In experiments on unstrained InAg3 (Pm-3m), the volume is 17.79 Å³/atom (diffraction). At the DFT-r2SCAN level, InAg3 (P-3m1) (+1.2% biaxial strain in the (0001) plane) shows a cell volume per atom of 19.2 Å3/atom.
According to PBE+U, CoBaKO3 (Cmce) has a cell volume per atom of 17.9 Å3/atom.
In the lab, V3Si (Pm-3n) shows a volume of 13.24 Å³/atom (diffraction). At the BLYP level, A15 V3Si shows a cell volume per atom of 13.5 Å3/atom.
At the SevenNet-0 (machine-learned potential) level, Sn2HfSr3O9 (Cmmm) shows a cell volume per atom of 14.0 Å3/atom.
According to SevenNet-0 (machine-learned potential), TiCo2Al (P4/mmm) (-3% uniaxial strain along [001]) has a cell volume per atom of 12.3 Å3/atom.
At the DFT (LDA) level, In2YSc3N6 (C2/m) shows a cell volume per atom of 12.0 Å3/atom.
According to DFT-PBEsol, ordered Ga0.4Al0.6Sb (Imm2) (-2.25% biaxial strain in the (100) plane) has a cell volume per atom of 28.2 Å3/atom.
When unstrained Mg4Ta2O9 (P-3c1) is measured, the volume is 10.82 Å³/atom (diffraction). According to DFT-PBEsol, corundum-type Mg4Ta2O9 (P-3c1) (-2.4% biaxial strain in the (11-20) plane) has a cell volume per atom of 10.4 Å3/atom.
At the DFT-PBE level, WZrK2O6 (P4/mmm) shows a cell volume per atom of 13.6 Å3/atom.
At the GFN1-xTB (tight binding) level, ordered Ge0.25Si0.75 (Cmcm) (+3% uniaxial strain along [001]) shows a cell volume per atom of 22.9 Å3/atom.
At the DFT-PBEsol level, Mg3Se2Te (P3m1) shows a cell volume per atom of 28.4 Å3/atom.
At the DFT-r2SCAN level, MgZnZr2O6 (Cm) shows a cell volume per atom of 11.0 Å3/atom.
According to DFT-PBEsol, Cu2ThSi2 (P4/nmm) has a cell volume per atom of 16.2 Å3/atom.
In experiments on RuTi (Pm-3m) at ambient pressure, the volume is 14.42 Å³/atom (diffraction). According to DFT-r2SCAN, CsCl-type RuTi (at 4.5 GPa) has a cell volume per atom of 14.2 Å3/atom.
At the SevenNet-l3i5 (machine-learned potential) level, TiPdSi2 (Pmc21) (-3.6% uniaxial strain along [001]) (remark: doubtful: it relaxed to a cell whose proportions differ from the given one's by over 8%) shows a cell volume per atom of 14.8 Å3/atom.
At the PBE+D3(BJ) level, ordered InP0.75As0.25 (R3m) (+1% biaxial strain in the (0001) plane) shows a cell volume per atom of 26.9 Å3/atom.
At the rev-vdW-DF2 level, ordered TaSi0.75Ge0.25 (Pmmm) shows a cell volume per atom of 16.0 Å3/atom.
At the DFT-PBEsol level, AlScP2 (P3m1) shows a cell volume per atom of 22.9 Å3/atom.
At the SevenNet-0 (machine-learned potential) level, ordered Mg0.25Zn0.75O (P3m1) shows a cell volume per atom of 12.4 Å3/atom.
According to DFT (LDA), Ni3Cu (Pm-3m) (at 8 GPa) has a cell volume per atom of 9.9 Å3/atom.
At the DFT-PBEsol level, SnTiPb2O6 (Fm-3m) (-1% uniaxial strain along [110]) shows a cell volume per atom of 12.7 Å3/atom.
When Cu (Fm-3m) is measured, the volume is 11.58 Å³/atom (diffraction). According to DFT-PBEsol, Cu (Fm-3m) has a cell volume per atom of 11.3 Å3/atom.
At the vdW-DF-C09 level, Ba2CsAsCl2 (P-6m2) (+2.25% uniaxial strain along [11-20]) shows a cell volume per atom of 35.9 Å3/atom.
According to DFT-PBE, AlAgCo (Pm) (at 2.5 GPa) has a cell volume per atom of 14.2 Å3/atom.
At the MACE-MPA-0 (machine-learned potential) level, SnZrSrBaO6 (F-43m) (-0.8% biaxial strain in the (001) plane) shows a cell volume per atom of 14.5 Å3/atom.
At the DFT-PBEsol level, ordered Zr0.75Hf0.25O2 (Pmm2) (+1% uniaxial strain along [001]) shows a cell volume per atom of 11.1 Å3/atom.
At the PET-MAD-S 1.6 (machine-learned potential) level, NbTa2N3 (P-62m) shows a cell volume per atom of 10.8 Å3/atom.
Experiment gives unstrained Si (Fd-3m) a volume of 20.02 Å³/atom (diffraction). According to spline MEAM (force field), R8 Si (R-3) (+1% biaxial strain in the (0001) plane) (remark: doubtful: this method may have relaxed the cell to another structure than the given one) has a cell volume per atom of 17.2 Å3/atom.
According to PET-OMat-S (machine-learned potential), CuCo2Ni (P-6m2) has a cell volume per atom of 11.1 Å3/atom.
In experiments on unstrained NiNa5SO2 (P4/mmm), the volume is 18.99 Å³/atom (diffraction). At the DFT-PBEsol level, NiNa5SO2 (P4/mmm) (-1% biaxial strain in the (100) plane) shows a cell volume per atom of 18.1 Å3/atom.
Experimentally, Cu2HgSnSe4 (I-42m) has a volume of 24.25 Å³/atom (diffraction). According to DFT-PBEsol, stannite Cu2HgSnSe4 (I-42m) has a cell volume per atom of 24.3 Å3/atom.
As measured, GeO2 (P42/mnm) has a volume of 9.23 Å³/atom (diffraction). According to DFT (LDA), pyrite-type GeO2 has a cell volume per atom of 8.5 Å3/atom.